Calculated properties

Crystal, Space group, Functional, Atomic volume [Å³ per atom], observed
orthorhombic Au1 S1 Sb1, Pnma, r2SCAN+rVV10, 26, -
LaBiOS2, P4/nmm, rev-vdW-DF2, 23, -
Fe3Al2Si4, Cmcm, r2SCAN meta-GGA, 12, "volume 12.81 Å³/atom (293 K, diffraction)"
orthorhombic Cs1 Pr1 Te3 Zn1, Cmcm, r2SCAN meta-GGA, 39, "volume 37.15 Å³/atom (153 K, diffraction)"